When an α-cristobalite O<sub>2</sub>Si(100) slab (#92) (7.6 Å film) is calculated with DFT-r2SCAN, the theoretical minimum direct band gap is 6.487 eV. When bulk O2Si (P42/mnm) is measured, the optical gap is 8.75 eV (single crystal, 290 K, optical absorption threshold).
We ran DFT-PBEsol on the neutral H interstitial in CSi (#38) (under +3% of biaxial strain in the (001) plane (on the ordered crystal's own axes), 32-atom cell) and found that its maximum change in position of a host atom is 0.620 Å.
When Sb at the Pb position (next to 1 Se and 5 Te) in ordered PbSe<sub>0.2</sub>Te<sub>0.8</sub> (#139) (20% Sb) is calculated with DFT-r2SCAN, the theoretical maximum gap around the Fermi energy is 0.312 eV and the theoretical energy of the lowest unoccupied state relative to the highest occupied state is 0.000 eV.
When Zr at the Hf position (site 1 of 6) in CHf<sub>6</sub>N<sub>3</sub> (#6) (8.33% Zr) is calculated with DFT-r2SCAN, the density of electronic states g(E) within roughly 0.4 eV on either side of the Fermi level is 0.387 states/eV per atom.
We ran WC on the (110) surface of NiSi (Pmmn) (8.9 Å film) and found that its density of electronic states g(E) within roughly 0.2 eV on either side of the Fermi level is 0.259 states/eV per atom.
We ran DFT (LDA) on a neutral Ga vacancy in GaBSb2 (R3m) (28-atom cell, from the pure elements) (remark: doubtful: it includes the strain energy of another functional's geometry) and found that its defect formation energy is 0.6 eV.
We ran LAK on a PbSeSnTe(100) slab (#129) (6.6 Å film) (remark: doubtful: it includes the strain energy of another functional's geometry) and found that its surface formation energy is 0.3 J m⁻².
We ran DFT-PBE on Fe2S3O12 (R-3) and found that its theoretical maximum gap around the Fermi energy is 1.018 eV and its theoretical energy of the lowest unoccupied state relative to the highest occupied state is 1.018 eV.
When a sheet of MoSSe (P-3m1) (5 layers) is calculated with r2SCAN+D3(BJ) (remark: doubtful), the EA is 4.6 eV.
When Ba4HfTiZr2O12 (I4/mmm) is calculated with DFT-r2SCAN (remark: doubtful), the electron effective mass m* is 0.81 m0.
When wurtzite AlSb is calculated with DFT-PBE, the volume per atom is 30 Å^3/atom. Experimentally, AlSb (F-43m) has a volume of 28.86 Å³/atom (diffraction).
We ran SevenNet-0 (machine-learned potential) on S at the F position (next to 3 Sn and 1 Sr) in F<sub>4</sub>SnSr (#166) (1 in 16) and found that its substitution energy is 3.7 eV.